Computed values

SevenNet-0 (machine-learned potential) predicts that Sn₂HfZrO₆ in R3m has an E_f of -2.5 eV/atom.
DFT-PBEsol gives Ba₂ZrTiO₆ in P4/mmm (-1.5% (001) biaxial strain) a volume of 13 Å3/atom.
MACE-MPA-0+D3(BJ) (machine-learned potential) gives rhombohedral LaGaO3 in R-3c (started as R3c) an E_f of -2.9 eV/atom.
Measurements on CeB6 (Pm-3m) find a = 4.14 Å (CaB6 type (D21)) and a density of 4.82 g/cm³. DFT-PBEsol gives CeB₆ in Pm3̄m an a-axis lattice constant of 4.090 angstrom, a mass density of 4.975 g/cm³ and a nearest-neighbor distance averaged over all atoms of 1.819 angstrom.
DFT-PBE gives PbBe₃O₄ in P6̄2c an electron band mass of 1.58 m₀.
MACE-MPA-0 (machine-learned potential) predicts that Ga₄AlBN₆ in Cm has an E_f of -0.6 eV/atom.
DFT-r2SCAN gives TiWCoAl3 in Amm2 a theoretical bandgap of 0.0 eV.
MACE-MPA-0 (machine-learned potential) gives Fe₃Ni₅ in Pm a bulk modulus K of 180 GPa.
As measured, MoC (phase not stated) has a band gap of 0 eV (a metal, no gap). DFT-r2SCAN predicts that MoC in F-43m has a theoretical bandgap of 0.0 eV.
DFT-PBEsol predicts that Cd₂MgSe₃ in P3m1 (uniaxial [11̄00] strain of +3%) has an electron band mass of 0.09 m₀.
SevenNet-l3i5 (machine-learned potential) predicts that Ta₂N in P3̄m1 has a volume of 14 Å3/atom.
DFT-PBEsol predicts that AuCrTe₂ in P3̄m1 has a volume of 23 Å3/atom.
DFT-PBEsol gives VTaO₄ in I4₁md (-1% (001) biaxial strain) a theoretical bandgap of 0.0 eV.
PBEsol+D3(BJ) gives Cd₄HgSSe₄ in R3m (at 2 GPa) (remark: doubtful: the gap is so narrow that the bands may be crossed or inverted) a theoretical Eg (direct) of 0.079 eV.
Tersoff (force field) gives SiGe in Cm (+2.4% (001) biaxial strain) an energy difference ΔE with respect to the unstrained lattice of 12.52 meV per atom and an average in-plane stress (σxx + σyy)/2 (tensile > 0) of 3.809 GPa.
DFT-PBEsol gives Ni₂SSe in P3m1 a minimum optical phonon frequency ω_min at the Γ point (imaginary modes negative) of 50.14 cm^-1.
PET-MAD-S 1.6 (machine-learned potential) gives cubic PbZrO₃ in Pm3̄m a minimum optical phonon frequency ω_min at the Γ point (imaginary modes negative) of -145.1 cm^-1.
As measured, unstrained GaAsO4 (hexagonal, P3121) has a density of 4.2 g/cm³ (calculated from X-ray cell). As measured, unstrained GaAsO4 (low quartz type, P3121) has a = 5 Å. DFT-PBE gives α-GaAsO₄ (+1.5% (112̄0) biaxial strain) an a-axis lattice constant of 5.158 angstrom, a unit cell dimension c of 11.83 angstrom, a mass density of 3.865 g/cm³, a nearest-neighbor distance averaged over all atoms of 1.742 angstrom, a minimum first-shell distance around As of 1.716 angstrom and a d_max from As to its first coordination shell of 1.720 angstrom.
HSE06@PBE gives Zr₂GeSiO₈ in R3m a theoretical Eg (direct) of 6.248 eV.
r2SCAN+rVV10 predicts that Ge₃ZrSn₂O₉ in Cmmm (remark: doubtful) has a directionally averaged hole effective mass (harmonic mean) of 0.637 m₀.
vdW-DF2 gives NbMo₃Se₈ in Pmm2 (remark: doubtful: it includes the strain energy of another functional's geometry) an E_f of -0.5 eV/atom.
In experiments on SrBaTi2O6 (alloy, Pm-3m), the smallest direct gap is 3.96 eV (film, optical transmittance). DFT-PBE gives SrBaTi₂O₆ in P4/mmm a theoretical Eg (direct) of 2.017 eV.
DFT-PBEsol predicts that BaSrF₄ in P4/nmm ((001) plane strained biaxially by +1%, remaining dimensions unchanged) has an energy difference ΔE with respect to the unstrained lattice of 1.015 meV per atom and an average in-plane stress (σxx + σyy)/2 (tensile > 0) of 1.457 GPa.
Stillinger-Weber (force field) predicts that Cd₂HgZnS₄ in P3m1 (remark: without LO-TO splitting) has a highest optical phonon frequency at Γ of 445 cm^-1.